Computed values

According to GGA-PBEsol, tetragonal potassium azide has a static k value of 5.8. As measured, it has a static permittivity of 6.9.
According to r²SCAN, germanium(IV) oxide (GeO2) (P21/c, #14) has a static k value of 5.2. In experiments on GeO2 (P42/mnm), the static permittivity is 14.5 (single crystal, in the basal plane, infrared reflectance).
According to r²SCAN, ordered CsSi0.5Ge0.5H3 (Pm, #6) (on the lattice of Rb2SiGeH6) has a static k value of 5.8.
At the GGA-PBEsol level, ordered AlP0.2As0.8 (R3m, #160) shows a static k value of 11.3.